DFT results

- Ga2PtRh2IrMn2 (No. 115): LDA net moment 1.10 μB per atom
- Mg2RaS3 (No. 71): r²SCAN+D4 hole mass (harmonic mean over directions) 0.523 m_e
- TiCo (Pnma): TASK density of states within about 0.2 eV of the Fermi level 0.789 states/eV per atom
- Ag4Au, (10-11) thin film, about 10 Å thick ({733} on the underlying cubic axes): HSE06 work function 4.25 eV
- Ag2GeS3 (No. 44), (010)-oriented surface, 11.6 Å film: PBEsol density of states within about 0.2 eV of the Fermi level 0.084 states/eV per atom
- Ti5Se4 (No. 87), cerium atom occupying a titanium lattice site (Ce_Ti) (12-fold site), 1 in 15: PBEsol+SOC density of states within about 0.4 eV of the Fermi level 0.755 states/eV per atom
- La5Sb3 (P63/mcm), Bi substituting for Sb, 1 in 12: PBEsol density of states within about 0.4 eV of the Fermi level 1.040 states/eV per atom
- SnInCu2 (No. 59), (001)-oriented surface, 7.1 Å film: PET-MAD-S 1.6 (machine-learned potential) surface energy 0.81 J/m²
- GaNbF6 (No. 149), neutral vacant fluorine site (Va_F), 24-atom cell: HSE06 computed gap between filled and empty levels 2.014 eV, net spin moment of the cell 1 μB
- Zr3TiO8 (I-42m), neutral O vacancy (3-fold site), 24-atom cell, from the pure elements: PBEsol defect formation energy 5.80 eV
- Sn8Si7C (Cm), neutral Sn interstitial, 48-atom cell: PBEsol largest shift of a host atom 1.912 Å
- BiZn3Pd12 (No. 123), aluminum atom occupying a zinc lattice site (Al_Zn) (site 2 of 2), 1 in 6: r2SCAN substitution energy -1.16 eV
- Sc2Te3 (No. 71), (010)-oriented surface, 14.4 Å film: r²SCAN+SOC (remark: doubtful: it includes the strain energy of another functional's geometry) surface energy 0.30 J/m²
- α-Y2Si2O7, neutral vacant oxygen site (Va_O) (site 2 of 14), 44-atom cell: PBEsol computed widest gap near the Fermi level 2.916 eV, computed gap between filled and empty levels 2.916 eV
- CuAg4, (001) thin film, about 11 Å thick ({103} on the underlying tetragonal axes): PBEsol computed band gap 0.00 eV
- Co2Y7Te2 (No. 44), sulfur atom occupying a tellurium lattice site (S_Te) (8-fold site), 1 in 6: r²SCAN+rVV10+SOC (remark: doubtful: it includes the strain energy of another functional's geometry) substitution energy -0.86 eV
- ordered Hf1.5Zr0.5NbVN4 (No. 1): HSE06 (remark: doubtful: the cells may differ in a second way, such as a distortion that only some of them made, so their differences needn't come from the stated change) energy of mixing from Hf2NbVN4 and Zr2NbVN4 in the Cm structure -7.194 meV/atom
- Ti3Sc (No. 59), (001)-oriented surface, 20.9 Å film: LDA density of states within about 0.2 eV of the Fermi level 1.328 states/eV per atom
- Sn4AuNi (No. 14), (001)-oriented surface, 13.2 Å film: MS0 work function 4.42 eV
- Sn2Ru (No. 140), bismuth atom occupying a ruthenium lattice site (Bi_Ru), 1 in 8: LAK (remark: doubtful: it includes the strain energy of another functional's geometry) substitution energy 2.61 eV
- ordered PtGe0.5Sn0.5 (No. 59), (100)-oriented surface, 11.9 Å film: v2-sregTM computed band gap 0.00 eV
- Cu3NiCo3 (No. 44), (010)-oriented surface, 8.7 Å film: r2SCAN work function 4.48 eV
- ordered Hf0.5Ti0.5Si0.5Ge0.5O4 (No. 44): HSE06 energy of formation -2.77 eV per atom
- WYO4 (No. 65): r2SCAN energy of formation -2.82 eV per atom
- BiCuSrSe3 (No. 2), neutral bismuth-on-strontium antisite (Bi_Sr), 36-atom cell: r2SCAN mean outward shift of the defect site's first shell of neighbours -0.072 Å, largest shift of a host atom 0.647 Å
- AlMn (No. 123): PBEsol lattice constant a 2.729 Å, lattice constant c 3.423 Å [expt.: a = 2.773, c = 3.608 Å (powder, synchrotron X-ray diffraction)]
- ordered BeMg2Te1.5SeS0.5 (No. 8): HSE06 density 3.712 g/cm³, mean distance to the nearest neighbour 2.438 Å, lattice constant a 21.84 Å, lattice constant b 4.150 Å, lattice constant c 7.193 Å, β of the conventional cell 109.2 °
- CaRbCl3 (No. 161), neutral vacant chlorine site (Va_Cl), 30-atom cell, from the pure elements: r2SCAN defect formation energy 4.80 eV
- SiSTe (No. 14): rev-vdW-DF2 hole mass (harmonic mean over directions) 1.295 m_e, shear modulus (Hill average) 6.12 GPa, Young's modulus (Hill average) 16.09 GPa, Poisson's ratio (Hill average) 0.315
- TaHf5C2 (No. 156), nitrogen atom occupying a carbon lattice site (N_C) (next to 3 Hf and 3 Ta), 25% N: r2SCAN density of states within about 0.4 eV of the Fermi level 0.706 states/eV per atom
- TaZr3S8 (No. 166), 2D sheet, 2 layers: r²SCAN+D3(BJ) cleavage energy 0.37 J/m²
- Li2SnF6 (P42/mnm), (001) surface, 18.4 Å film: LAK computed band gap 6.34 eV